{"compound": "ordered GaAs0.4Sb0.6", "space_group": "R3m", "system": "germanium substitutional on gallium (GeGa) (site 4 of 5), 6.67% Ge", "method": "DFT (PBEsol)", "density of states within about 0.4 eV of the Fermi level [states/eV per atom]": 0.175}
{"compound": "ordered Sn0.5Si0.5C (11-20)", "space_group": "P3m1", "system": "6.7 Å film", "method": "PBE+D3(BJ)", "theoretical smallest direct gap [eV]": 0.744}
{"compound": "Zn3SeTe2", "space_group": "P3m1", "system": "gallium substitutional on zinc (GaZn) (site 5 of 6), 16.7% Ga", "method": "DFT (r2SCAN)", "lattice constant a [Å]": 4.222, "lattice constant c [Å]": 21.33, "mean distance from the doped site to its 4 nearest neighbours [Å]": 2.775, "change in volume per atom [%]": 3.129}
{"compound": "PtI2", "space_group": "P-1", "system": "gold substitutional on platinum (AuPt), 1 in 12", "method": "DFT (PBE)", "remark": "doubtful: it includes the strain energy of another functional's geometry", "substitution energy [eV]": 0.24}
{"compound": "cubic SrTaO3", "system": "neutral strontium-on-tantalum antisite (SrTa), 40-atom cell, from the pure elements", "method": "LAK", "remark": "doubtful: it includes the strain energy of another functional's geometry", "formation energy [eV]": 1.58}
{"compound": "ordered Sn0.5Ge0.5 (0001)", "space_group": "R-3m", "system": "14.1 Å film, hydrogen-capped", "method": "DFT (PBEsol)", "work function [eV]": 4.45}
{"compound": "δ-AuSn", "system": "palladium substitutional on gold (PdAu), 6.25% Pd", "method": "DFT-LDA", "lattice constant a [Å]": 4.275, "lattice constant c [Å]": 5.501, "mean distance from the doped site to its 8 nearest neighbours [Å]": 2.750, "change in volume per atom [%]": -1.241}
{"compound": "RbBiO2", "space_group": "C2/c", "method": "DFT (PBE)", "lattice constant a [Å]": 8.208, "lattice constant b [Å]": 8.871, "lattice constant c [Å]": 6.094, "density [g/cm³]": 5.914, "mean distance to the nearest neighbour [Å]": 2.297, "β of the conventional cell [°]": 124.3, "expt.": "a = 8.062, b = 8.389, c = 5.981 Å (single crystal, single-crystal diffraction, on the paper's own axes)"}